DFT results

NbAl8 (space group I4/mmm) by LDA+SOC => density of states within about 0.2 eV of the Fermi level 0.578 states/eV per atom
MnCoAl (space group No. 107) by AM05 => density of states within about 0.2 eV of the Fermi level 1.073 states/eV per atom, mean Fermi velocity 1.967 10⁵ m/s, spin polarisation near the Fermi level 40.03 %, largest spin moment on one atom 1.784 μB
magnesium acetylide (space group No. 136), (110) biaxial strain, ε = +0.75% by rSCAN => mean electron mass 0.43 electron masses
TiRhCoCd (space group No. 216) by HISS => Poisson's ratio (Hill average) 0.299, longitudinal speed of sound in a polycrystal 5.790 km/s, transverse speed of sound in a polycrystal 3.098 km/s, elastic Debye temperature 425.8 K
CB₄Cl₆O (space group No. 160) by PET-OMAD-S+D3(BJ) (machine-learned potential) => volume 20.6 Å³ per atom [experiment: volume 22.69 Å³/atom (292 K, diffraction)]
copper metavanadate (space group No. 2), -2.4% biaxial (001) strain at constant perpendicular cell length by PBEsol+U => net moment 0.11 μB per atom
Nb₂P (space group No. 62) by rev-vdW-DF2 (remark: doubtful: it includes the strain energy of another functional's geometry) => energy of formation -0.78 eV per atom
Ga₂BN₃ (space group No. 44), at 5 gigapascals by r2SCAN => volume 9.2 Å³ per atom
MoWO₅ (space group No. 38) by PBEsol => density of states within about 0.2 eV of the Fermi level 0.316 states/eV per atom
RuP4 (space group C2221) by r2SCAN => volume 15.5 Å³ per atom [experiment: RuP4 (P-1): volume 15.44 Å³/atom (diffraction)]
Ta₃Co₂Mo₄ (space group No. 164) by optB88-vdW => calculated band gap 0.00 eV
Zr₂MnCu (space group No. 71) by SG4 => volume 16.2 Å³ per atom